GGA-PBE gives In<sub>4</sub>GaAl<sub>3</sub>N<sub>8</sub> (indium gallium aluminum nitride) [No. 8] (+1% biaxial strain in the (001) plane) a m<sub>e</sub>* of 0.12 m0. DFT-LDA gives ZnAl2SiO6 [P-3m1] (at 4.5 GPa) a m<sub>e</sub>* of 0.45 m0. GGA-PBE predicts that ordered Hf<sub>0.75</sub>Zr<sub>0.25</sub>O<sub>2</sub> [No. 25] has an atomic volume of 11 Å3/atom. PET-MAD-S 1.6 (machine-learned potential) predicts that GeHf<sub>5</sub>N<sub>8</sub> [No. 166] (remark: without LO-TO splitting) has a top zone-centre optical mode of 836 cm-1. GGA-PBE gives B2 ScAg a B<sub>0</sub> of 81 GPa. HSE gives TiGeO<sub>4</sub> [No. 65] a calculated bandgap of 2.6 eV. GGA-PBEsol gives AuPtAl4 [Cccm] a density of electronic states g(E) within roughly 0.4 eV on either side of the Fermi level of 0.389 states/eV per atom. GGA-PBEsol gives Ca<sub>2</sub>GaSi (calcium gallium silicide) [No. 38] a density of electronic states g(E) within roughly 0.2 eV on either side of the Fermi level of 0.330 states/eV per atom and a Fermi-surface average of v<sub>F</sub> of 4.110 10⁵ m/s. RPBE gives CoCuSbP [No. 156] a density of electronic states g(E) within roughly 0.2 eV on either side of the Fermi level of 0.548 states/eV per atom and a Fermi-surface average of v<sub>F</sub> of 4.835 10⁵ m/s. GGA-PBEsol gives Sc<sub>4</sub>AlGaN<sub>6</sub> (scandium aluminum gallium nitride) [No. 129] (+1.5% biaxial strain in the (100) plane, other dimensions held) (remark: doubtful: the gap is so narrow that the bands may be inverted) a harmonic mean of the directional hole effective masses of 0.346 m0. GGA-PBEsol gives In2O3 [Pbcn] (-2.4% uniaxial strain along [001]) a longest In–neighbour distance in the first coordination sphere of 2.318 Å and a mean ε<sub>trans</sub> of 0.790 %. r²SCAN predicts that Pb2AlNbO6 [Pmm2] (remark: doubtful) has a m<sub>e</sub>* of 0.97 m0. GGA-PBEsol gives CoNiB (cobalt nickel boride) [No. 69] (at 16 GPa) a longest B–neighbour distance in the first coordination sphere of 2.078 Å and a ΔV/V of -4.840 %. PET-MAD-S 1.6+D3(BJ) (machine-learned potential) gives V<sub>2</sub>O<sub>5</sub> (vanadium oxide) [No. 2] (+2% biaxial strain in the (100) plane) a total energy per atom referenced to zero strain of 7.788 meV/atom and an average in-plane stress (tensile positive) of 4.835 GPa. WC gives Na<sub>6</sub>SiTe [No. 187] (remark: doubtful: it includes the strain energy of another functional's geometry) a formation energy per atom of -0.3 eV/atom. optB88-vdW gives ordered InSe<sub>0.25</sub>S<sub>0.75</sub> [No. 164] (P-3m1 order with 17% unlike pairs) (remark: doubtful: it includes the strain energy of another functional's geometry) a formation energy per atom of -0.6 eV/atom. r²SCAN gives IrCu<sub>3</sub>Al<sub>8</sub> intermetallic [No. 21] (+3% biaxial strain in the (001) plane) a density of electronic states g(E) within roughly 0.4 eV on either side of the Fermi level of 0.392 states/eV per atom and an average in-plane stress (tensile positive) of 5.146 GPa. PW91 gives Na<sub>2</sub>Mg<sub>2</sub>CS [No. 99] (+0.75% biaxial strain in the (001) plane) a harmonic mean of the directional hole effective masses of 0.907 m0. DFT-LDA predicts that Ga<sub>5</sub>P<sub>2</sub>As<sub>2</sub>Sb [No. 44] has an atomic volume of 22 Å3/atom. GGA-PBEsol gives ilmenite TiFeO<sub>3</sub> a density of electronic states g(E) within roughly 0.2 eV on either side of the Fermi level of 0.386 states/eV per atom, a spin polarisation in the vicinity of the Fermi level of -100 % and a maximum local spin moment of 3.350 Bohr magnetons. Experimentally, it has an ordered moment of 4 μB (ilmenite, for Fe). DFT-LDA predicts that Sn<sub>2</sub>Si<sub>2</sub>CGe<sub>3</sub> [No. 38] (+0.5% uniaxial strain along [010]) has a calculated bandgap of 0.0 eV. RPBE gives Li<sub>2</sub>AgAl intermetallic [No. 225] an atomic volume of 16 Å3/atom. As measured, Li2AgAl (F-43m) has a volume of 16.00 Å³/atom (diffraction). GGA-PBE gives ordered In<sub>0.5</sub>Ga<sub>0.5</sub>Sb [No. 156] (remark: doubtful) a C<sub>44</sub> of 18.38 GPa, a Poisson's ratio (Voigt–Reuss–Hill average) of 0.261, a H<sub>V</sub> (empirical estimate) of 3.399 GPa, a polycrystalline longitudinal sound velocity of 3.609 km/s, a transverse sound velocity v<sub>t</sub> of the polycrystalline aggregate of 2.053 km/s and an elastic-constant Debye temperature T<sub>D</sub> of 211.2 K. PBE+D3(BJ) predicts that Cd<sub>2</sub>PI [No. 160] has an atomic volume of 31 Å3/atom. rev-vdW-DF2 gives SnWSe<sub>4</sub> (tin tungsten selenide) [No. 10] (at 1 GPa) a unit-cell edge length a of 5.698 Å, a unit-cell parameter b of 3.565 Å, a c lattice constant of 6.909 Å, a crystallographic density D<sub>x</sub> of 7.330 g/cm³, an average nearest-neighbor distance ⟨d<sub>NN</sub>⟩ of 2.575 Å and a min. Sn–1NN distance of 2.790 Å. vdW-DF-cx predicts that Ni<sub>3</sub>Zn<sub>3</sub>Pb<sub>2</sub> intermetallic [No. 25] has a formation energy per atom of 0.1 eV/atom. GGA-PBE predicts that Zr<sub>2</sub>PtNiSi<sub>4</sub> (zirconium platinum nickel silicide) [No. 6] (-2% biaxial strain in the (001) plane) has a density of electronic states g(E) within roughly 0.2 eV on either side of the Fermi level of 0.268 states/eV per atom, a total energy per atom referenced to zero strain of 8.632 meV/atom and an average in-plane stress (tensile positive) of -4.542 GPa. GGA-PBE predicts that Ti<sub>2</sub>SiO<sub>6</sub> [No. 5] (-2% uniaxial strain along [001]) (remark: doubtful) has a m<sub>e</sub>* of 1.80 m0. r2SCAN+D3(BJ) predicts that TiPt3SSe7 [Pm] (at 1 GPa) has a density of electronic states g(E) within roughly 0.4 eV on either side of the Fermi level of 0.184 states/eV per atom. GGA-PBEsol predicts that Hf2ZrSiO8 [I-4m2] (+0.75% biaxial strain in the (001) plane) has a m<sub>e</sub>* of 0.58 m0. PET-MAD-S 1.6 (machine-learned potential) predicts that ordered NbGe<sub>0.5</sub>Sn<sub>0.5</sub> [No. 187] has a B<sub>0</sub> of 144 GPa. PBE+D3(BJ) gives ordered GaP<sub>0.5</sub>As<sub>0.5</sub> [No. 156] a lowest zone-centre optic mode frequency (negative when imaginary) of 61.33 cm-1.